Calculated properties

Zn8Se4TeS3 (space group R3m); PBEsol; mean atomic volume 22 Å3/atom
ScZr3N4 (space group Pm-3m); N12; mean atomic volume 12 Å3/atom
Zn5Cd3Hg2Se2Te8 (space group Pm); PBEsol; mean atomic volume 30 Å3/atom
CaCdFe2Ge4O12 (space group C2); PBEsol; mean atomic volume 12 Å3/atom
CdHgZn2Te3Se (space group Pm); r2SCAN; mean atomic volume 30 Å3/atom
YNiAl2 (space group Cmcm); r2SCAN; mean atomic volume 18 Å3/atom
Ta2CuCo3Al3 (space group Amm2); MACE-MPA-0 (machine-learned potential); mean atomic volume 14 Å3/atom
BaPd2Al5 (space group Immm); PET-MAD-S 1.6 (machine-learned potential); mean atomic volume 20 Å3/atom
RbICl6 (space group R-3m); HSE06; mean atomic volume 34 Å3/atom
Al5PAsSb3 (space group Imm2); PBEsol; mean atomic volume 26 Å3/atom
CuGeO3 (space group C2/m); MACE-MPA-0+D3(BJ) (machine-learned potential) (remark: not the ground state); mean atomic volume 12 Å3/atom; vs measured: CuGeO3 (Pmma): volume = 11.95 Å³/atom (diffraction)
KLaZr2O6 (space group I-42m); PBEsol; mean atomic volume 14 Å3/atom